Simulation summary

Ga1 Te1, 2D slab by WC -> mean electron effective mass 0.27 electron masses
Cd3 Se1 Te2 (space group P-3m1) by PET-MAD-S 1.6 (machine-learned potential) -> volume 26.4 Å³ per atom
C2 Ta1 W3 (space group P6<sub>3</sub>/mmc), -1.5% biaxial strain in the (10-10) plane by PET-OMat-S (machine-learned potential) -> volume 12.8 Å³ per atom
Ag7 Au1 In1 Sn1 (space group Pm), +1.6% uniaxial strain along [001], other dimensions held by r²SCAN -> calculated band gap 0.00 eV
CaCoF5 (space group C2/c) by PBE+U -> formation energy -3.12 eV per atom
Be1 Hg1 Te4 Zn2 (space group Pm) by GGA-PBEsol -> calculated band gap 0.82 eV
H3 Y1 (space group Fm-3m), +2.4% biaxial strain in the (001) plane by AM05 -> density of states within about 0.2 eV of the Fermi level 0.081 states/eV per atom, energy relative to the unstrained cell 0.762 meV/atom, mean in-plane stress, positive in tension 1.402 GPa
ordered Ge<sub>0.25</sub>Si<sub>0.75</sub> (space group P-4m2) by GGA-PBE -> calculated smallest direct gap 0.677 eV
tiemannite (HgSe), +3% biaxial strain in the (001) plane by PET-OMAD-S (machine-learned potential) -> energy relative to the unstrained cell 5.369 meV/atom, mean in-plane stress, positive in tension 0.982 GPa
MgEu4Pt (space group F-43m) by PBE+U -> formation energy -0.41 eV per atom
Ga1 O4 V1 (space group Cmmm) by r²SCAN (remark: doubtful: it includes the strain energy of another functional's geometry) -> formation energy -2.25 eV per atom
NbN (space group Fm-3m) by AM05 -> bulk modulus 337 GPa [lab value: bulk modulus 319 GPa (on a polycrystal)]
WVGe2Si2 (space group P4mm) by LAK (remark: doubtful: it includes the strain energy of another functional's geometry) -> formation energy -0.05 eV per atom
O4 Sc1 Ta1 (space group Cmmm) by SevenNet-l3i5 (machine-learned potential) -> shear modulus (Hill average) 87.81 GPa, Young's modulus (Hill average) 228.9 GPa, Poisson's ratio (Hill average) 0.303, longitudinal speed of sound in a polycrystal 6.876 km/s, transverse speed of sound in a polycrystal 3.655 km/s, elastic Debye temperature 528.1 K
ordered Hf<sub>0.5</sub>Ti<sub>0.5</sub>O<sub>2</sub> (space group R-3m), on the lattice of HfZrO4 by optB88-vdW -> calculated smallest direct gap 1.643 eV
InAl2BP4 (space group R3m) by PET-MAD-S 1.6 (machine-learned potential) -> volume 19.5 Å³ per atom